Crystal  Space group  System  Theory  Cell volume per atom [Å3/atom]  expt.
wurtzite mercury selenide  -  -  MACE-MPA-0 (machine-learned potential)  31.1  HgSe (F-43m): volume 28.07 Å³/atom (diffraction)
Cu  Fm-3m  -  GFN1-xTB (tight binding)  14.0  volume 11.58 Å³/atom (diffraction)
Si7C  P-43m  +2% uniaxial strain along [001]  Tersoff (force field)  17.1  -
kesterite CZTS  -  +1.5% uniaxial strain along [001]  PBEsol  19.6  unstrained Cu2ZnSnS4 (I-4): volume 20.02 Å³/atom (293 K, diffraction)
sodium thiophosphate  P-42_1c  at 6 GPa  PET-OMat-S (machine-learned potential)  18.5  Na3PS4 (P-421c) at ambient pressure: volume 21.44 Å³/atom (300 K, diffraction)
alpha-HAlO2  -  -  PBE+D3(BJ)  7.4  volume 7.38 Å³/atom (diffraction)
Ta2NbP3  P-62m  -  r2SCAN  17.9  -
NiPtAg2Co4  P4/mmm  -  PBEsol  12.7  -